First-principles data

MACE-MPA-0 (machine-learned potential) gives V6NiSi (Pm-3) (1 + 1 superlattice) a Debye temperature from elastic wave velocities of 487.5 K.
r2SCAN+D4 predicts that fcc Li has a cell volume per atom of 20.1 Å3/atom. As measured, Li (Fm-3m) has a volume of 21.35 Å³/atom (diffraction).